{"formula": "SrCaHf2O6", "sg": "P4/mmm", "xc": "DFT (PBE)", "volume per atom [A^3/atom]": 14.0}
{"formula": "Zr2CSi", "sg": "R-3m, rhombohedral", "xc": "DFT (PBE)", "density of states N(E) averaged over approximately E_F ± 0.2 eV [states/eV per atom]": 0.341, "average Fermi velocity [10⁵ m/s]": 5.773}
{"formula": "Ta3Co8Al", "sg": "R3m", "case": "at 10 GPa", "xc": "PW91", "remark": "doubtful: the result may have an error that comes from the set-up or the analysis", "maximum local spin moment [μ_B]": 0.003}
{"formula": "Fe4PtNi2", "sg": "R-3m, rhombohedral", "xc": "EAM (force field)", "polycrystalline shear modulus in the Voigt-Reuss-Hill approximation [GPa]": 65.78, "Young's modulus (Voigt–Reuss–Hill average) [GPa]": 176.6, "elastic stiffness c11 [GPa]": 319.9, "elastic stiffness c12 [GPa]": 139.2, "elastic stiffness c13 [GPa]": 104.2, "elastic stiffness c33 [GPa]": 341.6}
{"formula": "Ba2AgInO4", "sg": "P4/mmm", "xc": "DFT (PBE)", "ε_∞ (isotropic average)": 4.811, "isotropically averaged refractive index n(λ → ∞)": 2.193}
{"formula": "InPO4", "sg": "Pnma, orthorhombic", "case": "uniaxially strained by -1.2% along [010]", "xc": "PBE0@PBE", "computed lowest direct bandgap [eV]": 5.877}
{"formula": "PbSnSeTe", "sg": "P4/mmm, tetragonal", "case": "uniaxially strained by -1% along [110]", "xc": "DFT (PBE)", "volume per atom [A^3/atom]": 31.9}
{"formula": "Sc3LaO6", "sg": "R3", "case": "on the lattice of Sc3InO6", "xc": "DFT (PBE)", "⟨d_NN⟩ [Å]": 2.068, "average of the 6 shortest interatomic distances from the La site [Å]": 2.461}
{"formula": "In8TeSSe6", "sg": "R3m, rhombohedral", "case": "biaxially strained by -2% in the (0001) plane", "xc": "PBEsol+D3(BJ)", "computed lowest direct bandgap [eV]": 0.644}
{"formula": "In2AlAs2Sb", "sg": "P3m1, trigonal", "case": "biaxially strained by -1.6% in the (0001) plane", "xc": "DFT (PBEsol)", "remark": "without LO-TO splitting", "maximum zone-center phonon frequency (no LO-TO splitting) [cm^-1]": 341}
{"formula": "GeBi2Sb2S7", "sg": "P3m1, trigonal", "xc": "rVV10", "density [g/cm^3]": 5.274, "⟨d_NN⟩ [Å]": 2.764, "a-axis length [Å]": 4.007, "unit-cell edge length c [Å]": 21.70, "average distance from the S site to the atoms in its nearest-neighbour shell [Å]": 2.844}
{"formula": "Os2P2NCl", "sg": "Pc", "case": "-0.75% uniaxial strain along [010]", "xc": "DFT-LDA", "strain energy [meV/atom]": 1.010, "applied uniaxial stress (σ > 0 for tension) [GPa]": -3.063}
{"formula": "Mg2SnGeO6", "sg": "R3, rhombohedral", "xc": "rigid-ion Morse (force field)", "elastic stiffness c44 [GPa]": 57.79, "polycrystalline Poisson's ratio ν (Hill average)": 0.294, "longitudinal sound velocity v_l (polycrystalline) [km/s]": 7.188, "isotropic aggregate V_S [km/s]": 3.885, "Debye temperature from elastic wave velocities [K]": 586.5}
{"formula": "Y2Sc3GaN6", "sg": "C2/m, monoclinic", "xc": "DFT (PBE)", "computed VBM–CBM gap [eV]": 0.48}
{"formula": "Hg10SSe8Te", "sg": "Cm, monoclinic", "xc": "PET-MAD-S 1.6 (machine-learned potential)", "K_0 [GPa]": 45}
{"formula": "SnSi3C4", "sg": "P-43m", "case": "+0.5% uniaxial strain along [111]", "xc": "GW (G0W0 from PBE)", "computed lowest direct bandgap [eV]": 2.447}
{"formula": "SeO2", "sg": "P41212", "xc": "optB88-vdW", "volume per atom [A^3/atom]": 14.7, "experiment": "SeO2 (P42/mbc): volume 14.58 Å³/atom (139 K, diffraction)"}
{"formula": "PbSnO3", "sg": "Pm-3m, cubic", "case": "fixed BaSnO3 cell", "xc": "MACE-MPA-0 (machine-learned potential)", "polycrystalline shear modulus in the Voigt-Reuss-Hill approximation [GPa]": 66.25, "Young's modulus (Voigt–Reuss–Hill average) [GPa]": 165.8, "elastic stiffness c11 [GPa]": 198.7, "elastic stiffness c12 [GPa]": 67.25, "elastic stiffness c44 [GPa]": 66.61}
{"formula": "Cs2ClBr", "sg": "P4/mmm, tetragonal", "case": "biaxially strained by -3% in the (001) plane", "xc": "r2SCAN meta-GGA", "CBM effective mass [m₀]": 0.48}
{"formula": "Cu2Bi2PNCl2", "sg": "R3m, rhombohedral", "case": "pressurized to 1.5 GPa", "xc": "r2SCAN meta-GGA", "density of states N(E) averaged over approximately E_F ± 0.2 eV [states/eV per atom]": 0.614}
{"formula": "GeBiSbTe4", "case": "sheet", "xc": "DFT (PBE)", "VBM depth below vacuum [eV]": 5.03}
{"formula": "Ti3Pt3Ge2Si", "sg": "C2221, orthorhombic", "xc": "r2SCAN meta-GGA", "harmonic mean of the directional hole effective masses [m₀]": 0.637}
{"formula": "WMoSe3Te", "case": "free-standing 2D crystal, uniaxial strain of +1.5% in the sheet plane, transverse to the shortest primitive vector, no Poisson relaxation", "xc": "RPBE", "remark": "doubtful", "EA [eV]": 3.94}
{"formula": "TiIrSi2", "sg": "P21/m, monoclinic", "xc": "DFT (PBE)", "density of states N(E) averaged over approximately E_F ± 0.2 eV [states/eV per atom]": 0.522}
{"formula": "Th2SbN2", "sg": "I4/mmm, tetragonal", "case": "biaxially strained by -2% in the (001) plane", "xc": "CHGNet 0.3.0 (machine-learned potential)", "volume per atom [A^3/atom]": 22.3, "experiment": "unstrained Th2SbN2 (I4/mmm): volume 22.25 Å³/atom (diffraction)"}
{"formula": "TiS2", "sg": "P-3m1, trigonal", "xc": "r²SCAN+rVV10", "lowest optical phonon frequency at Γ (imaginary shown as negative) [cm^-1]": 135.4}
{"formula": "Ti2AgCu", "sg": "P4mm, tetragonal", "case": "+2.25% shear, axes [001] and [100]", "xc": "DFT (PBE)", "density of states N(E) averaged over approximately E_F ± 0.2 eV [states/eV per atom]": 0.611, "average Fermi velocity [10⁵ m/s]": 3.586, "strain energy [meV/atom]": 2.070, "tangential stress [GPa]": 1.847}
{"formula": "In5Bi3", "sg": "I4/mcm, tetragonal", "case": "uniaxially strained by +1.5% along [110]", "xc": "DFT (PBE)", "a-axis length [Å]": 8.472, "density [g/cm^3]": 8.415, "⟨d_NN⟩ [Å]": 3.259, "min. In–1NN distance [Å]": 3.208, "maximum distance from In to its first-shell neighbors [Å]": 3.940, "mean strain normal to the load axis [%]": -0.663, "experiment": "unstrained In5Bi3 (I4/mcm): a = 8.544, c = 12.68 Å (X-ray powder diffraction)"}
{"formula": "WMo3SeTe7", "sg": "P3m1, trigonal", "xc": "rev-vdW-DF2", "volume per atom [A^3/atom]": 24.7}
{"formula": "Sn2Se3Te", "case": "free-standing 2D crystal, fixed Pt2Se3Te cell", "xc": "vdW-DF2", "remark": "doubtful", "WF [eV]": 5.31}
{"formula": "Nb7CrN8", "sg": "P-3m1", "xc": "DFT (PBEsol)", "density [g/cm^3]": 8.206, "⟨d_NN⟩ [Å]": 2.171, "a-axis length [Å]": 5.766, "unit-cell edge length c [Å]": 5.723, "average of the 6 shortest interatomic distances from the Nb site [Å]": 2.203}
{"formula": "SnGe2O6", "sg": "C222", "xc": "HSE06@PBE", "computed lowest direct bandgap [eV]": 4.371}